DFT results

With PET-OMat-S (machine-learned potential), we obtain for germanium(II) sulfide (R3m) a mean atomic volume of 21.2 Å^3/atom. When GeS (Pnma) is measured, the volume is 20.48 Å³/atom (diffraction). With PET-OMat-S (machine-learned potential), we obtain for NbFeCaSrO6 (F-43m) (at 5 GPa) a mean atomic volume of 11.8 Å^3/atom. With PET-OMAD-S (machine-learned potential), we obtain for Cd5PbSe6 (P3m1) a mean atomic volume of 29.7 Å^3/atom. Calculations on ZnHgCdTe3 (P3m1) with Stillinger-Weber (force field) yield a mean atomic volume of 31.9 Å^3/atom. Calculations on TaMo3 (Pm-3m) with r²SCAN yield a mean atomic volume of 16.6 Å^3/atom. With DFT-LDA, we obtain for lead dichloride (P63mc) a mean atomic volume of 26.3 Å^3/atom. In experiments on PbCl2 (Pnma), the volume is 25.91 Å³/atom (diffraction). With Stillinger-Weber (force field), we obtain for ordered Cd0.5Zn0.5S (P3m1) (+2% uniaxial strain along [0001]) a mean atomic volume of 22.4 Å^3/atom. With GGA-PBEsol, we obtain for Ni2PdCoGe4 (Pm) a mean atomic volume of 13.7 Å^3/atom. With rev-vdW-DF2, we obtain for B2 caesium bromide a mean atomic volume of 39.1 Å^3/atom. Calculations on ordered Sn0.2Ge0.1Si0.7 (Imm2) with PET-MAD-S 1.6 (machine-learned potential) yield a mean atomic volume of 23.0 Å^3/atom. With GFN1-xTB (tight binding), we obtain for AlGa5P6 (Pm) a mean atomic volume of 22.3 Å^3/atom. Calculations on ordered NiGe0.5Si0.5 (Pmm2) (+2% uniaxial strain along [100]) with PET-OMat-S (machine-learned potential) yield a mean atomic volume of 12.4 Å^3/atom. With PET-MAD-S 1.6 (machine-learned potential), we obtain for ordered In0.5Al0.5Sb (P3m1) a mean atomic volume of 32.2 Å^3/atom. Calculations on ordered Sn0.5Ge0.5N (I-42d) (at 8 GPa) with r²SCAN yield a mean atomic volume of 13.5 Å^3/atom. Calculations on Sc2BN3 (I4/mmm) with GGA-PBE yield a mean atomic volume of 10.8 Å^3/atom. Calculations on Ti4C3N (Pm-3m) (+3% uniaxial strain along [001]) with PBE+D2 yield a mean atomic volume of 10.1 Å^3/atom. Calculations on CsLiAu2Cl6 (I-4m2) (at 4.5 GPa) with r²SCAN yield a mean atomic volume of 24.7 Å^3/atom. With GGA-PBE, we obtain for MgY2GeS6 (P-6m2) (at 2 GPa) a mean atomic volume of 23.0 Å^3/atom. With PET-MAD-S 1.6 (machine-learned potential), we obtain for CaZnO2 (P3m1) a mean atomic volume of 14.5 Å^3/atom. Calculations on CuPt-ordered GaSb0.5As0.5 with CHGNet 0.3.0 (machine-learned potential) yield a mean atomic volume of 26.7 Å^3/atom. Calculations on Sn2Cd3Pt3 (Pm) (+1% uniaxial strain along [001]) with GGA-PBEsol yield a mean atomic volume of 19.2 Å^3/atom. With PET-OMat-S (machine-learned potential), we obtain for spinel iron thiochromite a mean atomic volume of 17.7 Å^3/atom. Experimentally, it has a volume of 17.85 Å³/atom (diffraction). With GFN1-xTB (tight binding), we obtain for Sn (Fm-3m) a mean atomic volume of 20.2 Å^3/atom. Experiment gives Sn (I41/amd) a volume of 27.05 Å³/atom (diffraction). Calculations on Co2PBr (P-6m2) (-1.5% biaxial strain in the (0001) plane) with MACE-MPA-0 (machine-learned potential) yield a mean atomic volume of 14.9 Å^3/atom. Calculations on ordered KTa0.5Nb0.5O3 (R3m) with GGA-PBEsol yield a mean atomic volume of 12.7 Å^3/atom. Calculations on SnHfSiO6 (P2) (+1% uniaxial strain along [010]) with GGA-PBEsol yield a mean atomic volume of 20.0 Å^3/atom. With PW91, we obtain for MgKAs (P4/nmm) (-1.5% biaxial strain in the (100) plane) a mean atomic volume of 26.9 Å^3/atom. With GGA-PBEsol, we obtain for ZrCo2Si2 (I4/mmm) (-0.75% uniaxial strain along [110]) a mean atomic volume of 13.1 Å^3/atom. Calculations on Hf2GeO6 (Immm) with SevenNet-l3i5 (machine-learned potential) yield a mean atomic volume of 10.5 Å^3/atom. With PET-OMat-S (machine-learned potential), we obtain for Be2KBO3F2 (R32) (-0.8% uniaxial strain along [11-20]) a mean atomic volume of 12.4 Å^3/atom. Measurements on unstrained Be2KBO3F2 (R32) find a volume of 11.78 Å³/atom (diffraction). With rigid-ion Morse (force field), we obtain for Al3ScO6 (R3) (+2.4% uniaxial strain along [0001]) a mean atomic volume of 9.3 Å^3/atom. Calculations on SrGeF2I2 (R-3m) with DFT-LDA yield a mean atomic volume of 24.6 Å^3/atom.